| Crystal | Space group | Case | observed | Method | Remark | Result |
|---|---|---|---|---|---|---|
| BaSrHf2O6 | Cmcm | - | - | LDA | - | computed band gap E_g 3.73 eV |
| Sb2Se3 | Pnma, orthorhombic | free-standing 2D crystal, layer number N = 1 | - | PBE+D3(BJ) | - | average nearest-neighbour interatomic distance 2.711 angstrom; thickness between the outermost atoms 6.207 angstrom; lattice constant a 3.992 angstrom; unit cell dimension b 9.787 angstrom |
| ordered In0.5Ga0.5Al2BP4 | Pm, monoclinic | - | - | PBE | - | hole effective mass (harmonic mean over directions) 0.295 m_0; energy of mixing ΔE_mix (reference states: GaAl2BP4 and InAl2BP4, both in space group Pm) -10.99 meV/atom |
| In2CS | R3m, rhombohedral | - | - | PET-OMat-S (machine-learned potential) | - | ΔE_f 0.25 eV/atom |
| In5AlAs2Sb4 | Pm, monoclinic | - | - | PET-OMAD-S (machine-learned potential) | - | ΔE_f -0.11 eV/atom |
| ordered Hf0.75Ti0.25Se2 | P2/m, monoclinic | neutral V_Se defect (site 2 of 4), 24-atom host supercell | - | PBE+D3(BJ) | doubtful: the moment doesn't fit the electron count, so bands are partly filled on this k-mesh | total magnetization of the cell 1.416 μB; maximum spin magnetic moment on a single atom 0.202 μB |
| ordered Ga0.5Al0.5Se0.75S0.25 | P3m1, trigonal | - | - | HSE06 | - | computed largest energy gap near the Fermi level 1.737 eV; computed energy gap between occupied and unoccupied states 1.737 eV |
| LaGdY10 | Cm, monoclinic | - | - | PBEsol | - | mean bond length at the Gd site for 12-fold coordination 3.550 angstrom; mean bond length at the La site for 12-fold coordination 3.555 angstrom |
| WTa | Ama2, orthorhombic | - | - | MS2 | - | density of electronic states g(E) within roughly 0.4 eV on either side of the Fermi level 0.877 states/eV per atom |
| Ta2Si | I4/mcm, tetragonal | neutral V_Ta defect, 24-atom host supercell | - | PBE | - | density of electronic states g(E) within roughly 0.4 eV on either side of the Fermi level 0.586 states/eV per atom |
| orthorhombic KO4Cl | - | (001) surface, thickness t = 11.2 Å | - | PBE | - | conduction band minimum below the vacuum level 1.94 eV |
| HfZr3CN3 | Pmmm | Mo substituting for Hf, 1 in 4 | - | r2SCAN+SOC | - | density of electronic states g(E) within roughly 0.4 eV on either side of the Fermi level 0.259 states/eV per atom |
| TaWMo2Si8 | Cmm2, orthorhombic | - | - | PBEsol | - | ΔE_f -0.53 eV/atom |
| antifluorite K2PtBr6 | - | (111) surface, thickness t = 11.5 Å | - | PW91 | - | ionization potential (IP) 6.25 eV |
| NbSSe | R3m, rhombohedral | free-standing 2D crystal, 2 monolayers | - | PBE+D3(BJ) | - | average nearest-neighbour interatomic distance 2.509 angstrom; thickness between the outermost atoms 9.319 angstrom; average spacing between neighboring layers 6.071 angstrom |
| ordered SrZr0.5Ti0.5O3 | Fm-3m, cubic | - | - | PBE | - | maximum phonon frequency at Γ (simulation cell) 813.7 cm⁻¹ |
| β-Ga2O3 | C2/m | (001) surface, 22.9 Å film | Ga2O3 (C2/m): electron affinity = 4 eV (approximate) | PBE | - | conduction band minimum below the vacuum level 5.82 eV |
| SnSSe | P21/m, monoclinic | - | - | r2SCAN+D3(BJ) | - | lattice constant a 6.118 angstrom; unit cell dimension b 3.745 angstrom; c lattice constant 6.475 angstrom; ρ 5.143 g/cm3; average nearest-neighbour interatomic distance 2.616 angstrom; lattice parameter β (conventional cell) 90.64 deg |
| Bi2In2As3Br3 | - | neutral As_In defect (next to 1 As and 5 Br) in a sheet, 20-atom host supercell | - | LDA | doubtful | ionization potential (IP) 5.68 eV |
| NaHS | - | (100)-cut slab, thickness t ≈ 11 Å (ordered-cell indices) | - | LDA | - | conduction band minimum below the vacuum level 2.41 eV |
| hexagonal InGaO3 | - | Zn_In defect, 1/6 substitution | - | LDA | - | total magnetization of the cell 1.001 μB; maximum spin magnetic moment on a single atom 0.113 μB |
| ordered SrCaSi0.5Ge0.5 | Pmn21, orthorhombic | - | - | PBE | doubtful: it includes the strain energy of another functional's geometry | ΔE_f -0.52 eV/atom |
| cuprite (Cu2O) | - | (111) surface, thickness t = 7.3 Å | Cu2O (cuprite, Pn-3m): electron affinity = 3.2 eV | PBEsol | - | conduction band minimum below the vacuum level 4.26 eV |
| ordered MoS1.5Te0.5 | Pmn21, orthorhombic | - | - | rev-vdW-DF2 | - | lattice constant a 3.252 angstrom; unit cell dimension b 13.14 angstrom; c lattice constant 5.593 angstrom |